Calculated properties

HSEsol run on Zr₂Ge, (100)-oriented slab, ~8 Å thick, outermost Ge replaced by Sn finished: work function = 4.00 eV
r2SCAN run on In4NAs3 in P-4m2, neutral In vacancy (next to 4 As), 32-atom cell, from the pure elements (remark: doubtful) finished: formation energy = 3.35 eV
PET-MAD-S 1.6 (machine-learned potential) run on monoclinic ordered CsLiSe₀.₂₅S₀.₇₅ in Cm finished: formation energy = -1.23 eV per atom
r2SCAN run on (100) orthorhombic NiCo₃SiGe surface in Pmn2₁, 5.5 Å slab (remark: doubtful) finished: surface energy = 1.97 J/m²
MS0 run on tetragonal In₂GeSTe₂ in I4mm finished: density of states within about 0.2 eV of the Fermi level = 0.455 states/eV per atom
LDA+SOC run on rhombohedral TaSe₂ in R3̄m, 2D slab, layer count 3 finished: work function = 4.99 eV; vs expt.: TaSe2 (P63/mmc): work function = 5.5 eV (film, 4 layers, in-situ ultraviolet photoemission)
HSE06 run on rhombohedral Ga₄NiPd₃ in R3, zinc-for-gallium substitution (ZnGa) (next to 6 Ga, 1 Ni and 6 Pd), 25% Zn substitution finished: density of states within about 0.4 eV of the Fermi level = 0.351 states/eV per atom
PBEsol run on tetragonal W₂Ta₃ in I4/mmm, molybdenum-for-tungsten substitution (MoW), 1-in-10 replacement finished: density of states within about 0.4 eV of the Fermi level = 0.894 states/eV per atom
PBEsol run on (112̄0) trigonal SnPb₂SeTe₂ surface in P3m1, 8.9 Å slab finished: ionization energy = 4.64 eV
WC run on (112̄0) rhombohedral VBaF₆ surface in R3̄, 3.7 Å slab finished: electron affinity = 5.08 eV
B1WC run on wurtzite CdO finished: calculated band gap = 0.90 eV; vs expt.: CdO (Fm-3m): optical gap = 2.2 eV
HSE06 run on cubic AgBC₄N₄ in P4̄3m, bromine-for-nitrogen substitution (BrN), 1-in-16 replacement finished: calculated gap between filled and empty levels = 2.463 eV